DFT results

Compound; Symmetry; lab value; Theory; Remark; Formation energy [eV/atom]
antifluorite Li2Te; -; formation enthalpy -355.64 kJ/mol, or -1.2287 eV/atom (298.15 K); HSEsol; -; -1.17
NdB6; Pm-3m; formation enthalpy -327 kJ/mol (at 298 K); optB88-vdW; -; -0.49
L12 TaRh3; Pm-3m; -; MS2; -; -0.64
orthorhombic EuF3; -; formation enthalpy -1620 kJ/mol, or -4.198 eV/atom (orthorhombic); vdW-DF2; -; -3.96
Fe2VSn; Fm-3m; -; PET-OMat (a learned potential that was trained on PBE), at its own relaxed structure and not DFT's; -; -0.01
Ga4SnSe7; Pc; -; DFT-PBE; -; -0.58
CoP2; P21/c; -; DFT-PBEsol; -; -0.67
Zr2SnC MAX phase; -; -; PBE+D3; -; -0.87
Heusler Co2TiSn; Fm-3m; formation enthalpy -154 kJ/mol (powder, 298 K, high-temperature direct synthesis calorimetry); DFT-PBE; -; -0.37
CsLiSO4; Pnma; -; r2SCAN+D3; -; -2.10
InSb2S4Cl; C2/m; -; SCAN; -; -0.55
alpha-ZnMoO4; -; formation enthalpy -1139.7 kJ/mol; PBE+D3; D3 may have made this false; -1.81